Computed values

compound  symmetry  case  theory  result  measured
Cl6 Cu2 Re1  P-31c, #163  -  r²SCAN+rVV10  shear modulus μ 8 GPa; Young's modulus (Y) 22 GPa  -
Fe2 Rh3 Sn3 Ti2 Zr1  P3m1, #156  -  DFT (r2SCAN)  E_f -0.59 eV/atom  -
SrCO3  P63/mmc  (11-22) surface  DFT (r2SCAN)  specific surface energy 0.25 J m⁻²  -
Bi1 Cu1 Ni2 O6  P-1, #2  -  r²SCAN+U+rVV10  site magnetic moment (max.) 1.60 μ_B; saturation magnetisation μ_0M_s 0.11 T; energy gain of the FM state over the most stable alternative spin configuration -19 meV per magnetic atom  -
Al1 O4 Ta1  I4_1/a, #88  -  DFT (r2SCAN)  volume 9.6 Å3/atom  Al1 O4 Ta1 (C2/m): volume 11.73 Å³/atom (diffraction)
V4AlC4  I4/m  (130) surface  DFT (r2SCAN)  vacuum work function 4.07 eV  -
O6 Ti1 V1 Zr1  C2, #5  -  r²SCAN+U  magnetic moment 0.11 μB/atom  -
SrSnO  P21/m  -  DFT (r2SCAN)  E_f -1.76 eV/atom  -
Ge1 Mg1 O3  R-3c, #167  -  DD-RSH-CAM with spin-orbit coupling  calculated smallest vertical gap relative to the band gap E_g, both from DD-RSH-CAM 0.00 eV  -
Pd1 Ru3  Pmmn, #59  -  DFT (r2SCAN)  E_f 0.08 eV/atom  -
ZrTi3Mn4Fe4  P-4m2  (100) surface  DFT (r2SCAN)  specific surface energy 2.21 J m⁻²  -
ordered NaHg0.5Zn0.5As  P2_1/m, #11  -  r²SCAN+rVV10  shear modulus μ 24 GPa; Young's modulus (Y) 62 GPa  -
ordered Rb0.5K0.5S  P-62m, #189  -  r²SCAN+rVV10  bulk modulus K 20 GPa  -
H1 Mn1 O5 Rh2  P6_3/mmc, #194  -  r²SCAN, by a search for non-collinear orders  net magnetisation with non-collinear spins allowed 0.00 μB per formula unit  -
Ag2ZnIn  Pmmn  -  r²SCAN+rVV10  bulk modulus K 93 GPa  -
Ag1 Al1 Sr1  C2/m, #12  -  DFT (r2SCAN)  volume 25.3 Å3/atom  -
NaLiS  P63/mmc  -  r²SCAN+rVV10  magnetic moment 0.00 μB/atom  -
B2 O5 Si1  I4_1/a, #88  -  r²SCAN+rVV10  mass density 2.23 g/cm^3; energy above the convex hull of competing phases 84 meV/atom; cohesive energy per atom 6.63 eV/atom  -
PdSi3  R-3m  -  DFT (r2SCAN)  magnetic moment 0.00 μB/atom  -
MnRu3Si4  R3  -  DFT (r2SCAN)  magnetic moment 0.46 μB/atom  -
γ-NaFeO2  -  -  hybrid DFT (HSE06)  magnetic moment 0.00 μB/atom  NaFeO2 (R-3m): saturation moment per atom 1.25 μB (in a saturating field, pulsed-field magnetization to 25 T)
F1 O4 Sr2 V1  P2_1/c, #14  -  DFT (r2SCAN)  mass density 4.00 g/cm^3; energy above the convex hull of competing phases 84 meV/atom; cohesive energy per atom 5.83 eV/atom  -
MnFeHfN3  R3m  -  DFT (r2SCAN)  magnetic moment 0.00 μB/atom  -
C3 Cr5 Mg2  Pm, #6  -  DFT (r2SCAN)  volume 12.3 Å3/atom  -
Au1 Ta1 Te5 W1  P-1, #2  -  r²SCAN+rVV10  E_f -0.17 eV/atom  -
BaPF  P2221  -  DFT (r2SCAN)  volume 25.2 Å3/atom  -
Al1 Co2 Fe1 (001) surface  P4/mmm, #123  -  DFT (r2SCAN)  specific surface energy 2.63 J m⁻²  -
Ba5 O6 Y1  C2/m, #12  -  DFT (r2SCAN)  mass density 6.16 g/cm^3; energy above the convex hull of competing phases 33 meV/atom; cohesive energy per atom 5.47 eV/atom; N(E_F) 0.16 per eV per atom  -
SiSe  P-1  -  r²SCAN+rVV10  E_f -0.35 eV/atom  -
Ca1 F7 Ni1 Y1  P2_1, #4  -  r²SCAN+U  mass density 4.21 g/cm^3; energy above the convex hull of competing phases 36 meV/atom  -
SrVO3  P63/mmc  -  DFT (r2SCAN)  bulk modulus K 171 GPa  -
Li1 Mg1 N8 Ti4 V2  C222, #21  -  DFT (r2SCAN)  mass density 4.95 g/cm^3; energy above the convex hull of competing phases 34 meV/atom; cohesive energy per atom 5.92 eV/atom; N(E_F) 0.27 per eV per atom  -